DFT results

We ran DFT-PBEsol on wolframite-type MgWO4 (-1% uniaxial strain along [010]) and found that its strain energy is 0.694 meV atom⁻¹ and its uniaxial stress (tension positive) is -1.665 GPa.
In experiments on Rb2O (Fm-3m) at ambient pressure, the volume is 25.52 Å³/atom (diffraction). When antifluorite Rb2O (space group Fm-3m) (at 0.5 GPa) is calculated with WC, the mean atomic volume is 24.5 Å3/atom.
When monoclinic Ag5Sn3 (space group C2/m) is calculated with PET-OMAD-S (machine-learned potential), the mean atomic volume is 19.8 Å3/atom.
We ran r2SCAN-L on CaPdO3 (space group P63/mmc) (at 12 GPa) and found that its calculated lowest direct bandgap is 1.544 eV.
When tetragonal Tl2Sc2Bi2S (space group I4/mmm) is calculated with r2SCAN+rVV10, the formation energy from the elements is -0.79 eV atom⁻¹.
We ran DFT-PBEsol on tetragonal Fe7Co (space group I4/mmm) (remark: without LO-TO splitting) and found that its ω_max(Γ) is 310 cm^-1.
We ran DFT-HSE06 on rhombohedral Hf5C4N (space group R-3m) and found that its calculated VBM–CBM gap is 0.00 eV.
We ran TASK on tetragonal MgCrSi4O10 (space group P4/ncc) and found that its maximum atom-resolved spin moment is 3.821 μB.
When tetragonal CuGa4AlTe8 (space group P-42m) (-1.5% uniaxial strain along [001]) is calculated with DFT-PBEsol, the median optical transition energy E_med is 3.086 eV, the strain energy is 0.779 meV atom⁻¹ and the uniaxial stress (tension positive) is -0.544 GPa.
When hexagonal IrZn2Ge (space group P6_3/mmc) is calculated with vdW-DF-C09, the calculated VBM–CBM gap is 0.00 eV.
We ran MS-B86bl on cubic MnRu2Li (space group Fm-3m) (remark: not the ground state) and found that its net magnetization is 0.50 μ_B/atom.
We ran DFT-PBEsol on monoclinic Y2FeC2 (space group C2/m) (spins alternating (100) planes) and found that its net magnetization is 0.00 μ_B/atom.
We ran HISS on NiNb (space group Pm-3m) and found that its electronic density of states near the Fermi level (within about 0.2 eV) is 1.238 states/eV per atom and its average Fermi velocity is 3.596 10⁵ m/s.
When tetragonal Sc4CoCu3 (space group P4/mmm) (-3.6% biaxial strain in the (001) plane) is calculated with PBEsol+DMFT, the largest paramagnetic-state d-shell local moment at long times is 0.253 μB, the maximum equal-time d-shell moment is 1.406 μB and the quasiparticle mass enhancement factor m*/mb is 1.153.
When Si2GeSn (space group P2/m) is calculated with DFT-PBEsol, the mean atomic volume is 24.0 Å3/atom.
When trigonal ordered In0.5Sc0.5N (space group P-3m1) is calculated with DFT-PBEsol, the Voigt–Reuss–Hill shear modulus is 61.38 GPa, the Young's modulus (Voigt–Reuss–Hill average) is 162.8 GPa, the elastic modulus C11 is 222.3 GPa, the elastic modulus C12 is 152.9 GPa and the elastic modulus C13 is 104.1 GPa.
When orthorhombic TiNb4Pt3 (space group Cmmm) is calculated with GAM, the formation energy from the elements is -0.39 eV atom⁻¹.
We ran BLYP on trigonal Mg2TiO4 (space group P-3m1) (remark: doubtful) and found that its me* is 4.52 mₑ.
We ran r2SCAN+rVV10 on monoclinic V2TeSe6 (space group C2/m) and found that its mass per unit volume is 5.537 g/cc, its mean nearest-neighbour distance is 2.532 Å, its unit-cell parameter a is 16.44 Å, its lattice parameter b is 3.565 Å, its lattice parameter c is 7.446 Å and its lattice angle β of the conventional cell is 104.8 degrees.
When trigonal Mo3S2Te4 (space group P3m1) is calculated with rev-vdW-DF2, the calculated VBM–CBM gap is 0.00 eV.
When tetragonal CePtPO (space group P4/nmm) is calculated with mBEEF, the calculated VBM–CBM gap is 0.00 eV.
We ran SevenNet-0 (machine-learned potential) on monoclinic CoCu (space group C2) and found that its formation energy from the elements is 0.14 eV atom⁻¹.
When tetragonal Mn2FePtPd2 (space group P4mm) (+3% uniaxial strain along [110]) is calculated with DFT-PBEsol (remark: not the ground state), the net magnetization is 2.01 μ_B/atom.
When orthorhombic Fe2Pd3Pt2Ni (space group Amm2) is calculated with DFT-r2SCAN, the mean atomic volume is 13.9 Å3/atom.